| compound | symmetry | experiment | functional | volume [A^3/atom] |
|---|---|---|---|---|
| Li<sub>4</sub>ScTi<sub>3</sub>O<sub>8</sub> | P-4m2, #115 | - | r2SCAN | 9 |
| RhMoO<sub>4</sub> | Cmmm, #65 | - | r2SCAN+U | 11 |
| SnSe | P6<sub>3</sub>/mmc, #194 | SnSe (Fm-3m): volume = 27.27 Å³/atom (diffraction) | r2SCAN+rVV10 | 27 |
| tetragonal BiOI | P4/nmm | volume = 24.34 Å³/atom (295 K, diffraction) | r2SCAN+rVV10 | 25 |
| AsP<sub>7</sub> | P3m1, #156 | - | HSE06 | 27 |
| KNbO<sub>2</sub>F<sub>2</sub> | Ama2, #40 | - | r2SCAN | 16 |
| YAu | Cmcm, #63 | YAu (Pm-3m): volume = 22.54 Å³/atom (diffraction) | r2SCAN | 24 |
| KLuMg<sub>6</sub>S<sub>8</sub> | R-3m, #166 | - | HSE06 | 23 |